Calculated properties

Q: What does DFT-PBEsol give for a (100) slab of orthorhombic titanium orthosilicate (TiSiO4) (Cmmm, #65) (t_film = 9.4 Å)?
A: The surface energy is 0.93 J/m².

Q: What does mBJ give for a neutral Si vacancy (V_{Si}) (site 3 of 3) in trigonal Si6C5Ge (P31m, #157) (supercell size: 36 atoms)?
A: The theoretical widest gap near the Fermi level is 1.192 eV and the theoretical gap between filled and empty levels is 0.097 eV.

Q: What does DFT-PBE give for Zr substituting for Hf in Hf2CSn MAX phase (P63/mmc) (6.25% Zr) (remark: doubtful)?
A: The density of states within about 0.4 eV of the Fermi level is 0.313 states/eV per atom.

Task: estimate the DFT-PBEsol result for the (110) surface of TiNbRuAl2 (I4mm) (8.7 Å film).
Answer: surface energy 1.97 J/m²

Task: estimate the DFT-PBEsol result for KScO2 (R-3m).
Answer: theoretical widest gap near the Fermi level 3.624 eV and theoretical gap between filled and empty levels 3.624 eV

Task: estimate the DFT-PBEsol result for monoclinic copper diphosphide (CuP2) (P2_1/c, #14).
Answer: theoretical band gap 0.75 eV
As measured, it has a band gap of 1.51 eV (optical absorption edge at room temperature).

Task: estimate the SevenNet-0 (machine-learned potential) result for Na4TaSb3O12 (P-1).
Answer: energy of mixing from NaTaO3 and NaSbO3 in the Pnma structure -8.189 meV/atom

Q: What does DFT (LDA) give for a (001) slab of orthorhombic barium carbonate (BaCO3) (Pnma, #62) (t_film = 13.3 Å)?
A: The surface energy is 0.65 J/m².

Task: estimate the RPBE result for the (100) surface of TiSe (Pnma) (9.6 Å film) (remark: doubtful: the cells may differ in a second way, such as a distortion that only some of them made, so their differences needn't come from the stated change).
Answer: density of states within about 0.2 eV of the Fermi level 0.784 states/eV per atom

Task: estimate the DFT-PBEsol result for monoclinic ordered BeCd0.5Zn0.5Te1.5Se0.5 (Cm, #8).
Answer: shortest distance between two atoms 2.223 Å

Task: estimate the DFT (LDA) result for a neutral Zr vacancy (site 1 of 2) in HfZr3O8 (I-42m) (24-atom cell, from the pure elements).
Answer: formation energy 17.48 eV

Q: What does DFT-PBE give for orthorhombic ordered AlP0.6As0.4(100) (Imm2, #44) (t_film = 5.9 Å)?
A: The electron affinity is 5.14 eV.

Task: estimate the DFT (r2SCAN) result for a neutral Au vacancy (V_{Au}) (next to 12 Au) in cubic CuAu7 (Fm-3m, #225) (supercell size: 32 atoms).
Answer: density of states within about 0.4 eV of the Fermi level 0.268 states/eV per atom

Task: estimate the PET-OMAD-S+D3(BJ) (machine-learned potential) result for a two-dimensional structure of monoclinic AgInI4 (P2/m, #10) (number of layers: 2).
Answer: cleavage energy 0.44 J/m²

Task: estimate the DFT (LDA) result for SnGeSi2O8 (P3).
Answer: mean electron effective mass 0.79 electron masses

Q: What does DFT-PBEsol give for monoclinic yttrium niobate (YNbO4) (P2/c, #13)?
A: The hole mass (harmonic mean over directions) is 1.718 m_e.